According to PBEsol+D3, orthorhombic KNO2 (Imm2) has a calculated band gap of 2.35 eV. At the r2SCAN level, tetragonal FeRbBr4 (P4/mmm) shows a lattice constant a of 5.070 Å, a lattice constant c of 8.309 Å, a density of 3.584 g/cm³ and a mean distance to the nearest neighbour of 2.750 Å. According to WC, monoclinic LuLa3O6 (Cm) (remark: doubtful: it includes the strain energy of another functional's geometry) has a formation energy of -3.48 eV per atom. At the r2SCAN+rVV10 level, orthorhombic ordered SnS0.5Se0.5 (Pmn2_1) shows a formation energy of -0.53 eV per atom. At the PET-MAD-S 1.6 (machine-learned potential) level, Al2NP (P-4m2) (remark: without LO-TO splitting) shows a highest zone-center phonon frequency of 629 cm⁻¹. At the PBEsol level, monoclinic Al2GaYN4 (C2/m) (+1% uniaxial strain along [100], other dimensions held) shows a mean electron effective mass of 0.44 electron masses. According to LDA, Sn3Si5 (R3m) (+2.4% biaxial strain in the (0001) plane, other dimensions held) (remark: doubtful) has an energy relative to the unstrained cell of 14.32 meV/atom. At the PBEsol level, rhombohedral B5N3P2 (R3m) (on the lattice of B5N3As2) shows a mean distance to the nearest neighbour of 1.685 Å and a mean distance from the P site to its 4 nearest neighbours of 1.902 Å. Measurements on unstrained Re2La3O10 (C2/m) find a volume of 13.31 Å³/atom (diffraction). According to PBE, monoclinic Re2La3O10 (C2/m) (-2.25% biaxial strain in the (001) plane) has a volume of 13.5 Å³ per atom. According to MACE-MPA-0 (machine-learned potential), trigonal ordered Mg0.5Zn0.5O (P3m1) (remark: without LO-TO splitting) has a highest zone-center phonon frequency of 507 cm⁻¹. At the PBEsol level, tetragonal ordered Sc0.5In0.5N (P4/mmm) (+1.2% uniaxial strain along [110]) shows an energy relative to the unstrained cell of 1.372 meV/atom and a uniaxial stress, positive in tension of 3.018 GPa. Experimentally, MnS (α, Fm-3m) has an ordered moment of 5 μB (for Mn, low temperature, neutron diffraction). According to WC, hexagonal MnS (P6_3/mmc) has a density of states at the Fermi level of 0.086 states/eV per atom and a largest spin moment on one atom of 3.676 μB. At the LDA level, cubic FeHfSe (F-43m) (+1.2% uniaxial strain along [111]) shows a calculated band gap of 0.00 eV. At the LDA level, cubic Zn4SO7 (F-43m) shows a volume of 11.2 Å³ per atom. At the PBEsol level, monoclinic ordered Ta1.5Nb0.5O5 (Cm) (remark: doubtful) shows a hole mass (harmonic mean over directions) of 2.178 m_e. At the PBEsol level, hexagonal ordered Sc0.75Al0.25N (P-6m2) shows a density of 3.652 g/cm³, a mean distance to the nearest neighbour of 2.090 Å, a lattice constant a of 3.621 Å, a lattice constant c of 8.725 Å and a mean distance from the Sc site to its 4 nearest neighbours of 2.110 Å. According to LDA, a nanosheet of WNI (on the lattice of WNBr) (remark: doubtful) has a work function of 5.22 eV. According to PBEsol, monoclinic HfGeSi4O12 (C2) (at 9 GPa) has a lattice constant b of 4.615 Å, a lattice constant c of 10.75 Å, a density of 4.743 g/cm³, a mean distance to the nearest neighbour of 1.652 Å, a shortest distance from O to its first shell of neighbours of 1.611 Å and a change in volume of -23.39 %. Experiment gives SiO2 (amorphous, fused silica) a band gap of 9.0 eV (298 K). According to PBE0, monoclinic SiO2 (C2) has a calculated band gap of 8.22 eV. At the PBEsol level, orthorhombic PdBa2O3 (Immm) (+3% biaxial strain in the (001) plane) shows a density of states within about 0.2 eV of the Fermi level of 0.185 states/eV per atom, an energy relative to the unstrained cell of 17.46 meV/atom and a mean in-plane stress, positive in tension of 5.147 GPa. According to MACE-MPA-0 (machine-learned potential), rhombohedral Ga2InScO6 (R3) (R3 order with 50% unlike pairs) has a formation energy of -2.30 eV per atom. According to PBE, a sheet of HfZrSe2Te2 (+3% uniaxial strain along a shortest lattice vector) has a transverse strain in the plane of -0.566 %. At the PBE+D3(BJ) level, trigonal VSe2 (P-3m1) (+2.25% shear strain between [11-20] and [1-100]) shows a density of states within about 0.4 eV of the Fermi level of 0.630 states/eV per atom, a largest spin moment on one atom of 0.492 μB and a shear stress of 1.297 GPa. At the PBE+D4 level, rhombohedral ordered Hg0.5Zn0.5Te (R3m) shows a volume of 32.0 Å³ per atom.